cubic NiP2 (Pa-3), (001) surface, 5.4 Å film
functional: DFT (PBEsol)
VBM depth below vacuum: 5.0 eV

LiInF4 (Pbcn), (010) surface, 5.9 Å film
functional: PBEsol+D3
remark: doubtful: it includes the strain energy of another functional's geometry
surface energy σ: 0.6 J/m2

TiNb3Mo2C3 (P3m1), N substituting for C (next to 3 Mo and 3 Nb), 8.33% N
functional: DFT (r2SCAN)
density of states within about 0.4 eV of the Fermi energy: 0.499 states/eV per atom

monoclinic InSe, two-dimensional (2D) nanosheet, 2-layer slab
functional: HSE06@PBE
E$_{vac}$ − E$_{CBM}$: 3.7 eV
experimental value: InSe (layered, R3m): electron affinity = 4.45 eV (few layers)

Sn$_2$CdSeTe$_2$ (P3m1), Cl$_{Se}$, 1 out of 4
functional: DFT (PBE)
density of states within about 0.4 eV of the Fermi energy: 0.208 states/eV per atom

LiCoF4 (P21/c)
functional: DFT (PBE)
remark: not the ground state
maximum spin magnetic moment on a single atom: 3.115 μ_B
experimental value: ordered moment = 3.62 μB (for Co, at 2 K, by neutron diffraction, on a powder)

C49 TiSi2 (Cmcm)
functional: DFT (PBEsol)
volume per atom: 14 Å³/atom
experimental value: TiSi2 (Fddd): volume = 14.14 Å³/atom (diffraction)

Ba3Cd2Sb4 (C2/m), (010) surface, 4.9 Å film
functional: DFT (PBE)
E$_{vac}$ − E$_{CBM}$: 2.8 eV

ordered Sn$_{0.5}$Ge$_{0.5}$O$_2$ (Cmmm)
functional: DFT (r2SCAN)
volume per atom: 11 Å³/atom

Bi$_2$Sb$_4$Se$_2$Te$_7$ (P1), V$_{Sb}^{0}$ (site 3 of 4), cell size N$_{atoms}$ = 30
functional: PBE+D3(BJ)
mean radial displacement of the defect's first coordination shell (positive outward): -0.105 Å
max. displacement of host atoms: 0.182 Å

hexagonal CdTe(11-20) slab (P6$_3$mc), 9.2 Å slab
functional: PBE+D3(BJ)
VBM depth below vacuum: 5.4 eV
experimental value: CdTe (phase not stated): ionisation energy = 5.78 eV (p-type, quoted as hole affinity)

TiNb$_2$TaC$_4$ (P2/m), Nb$_{Ti}^{0}$, relative to the pure elements, supercell of 32 atoms
functional: DFT (PBE)
E$_f$: 0.7 eV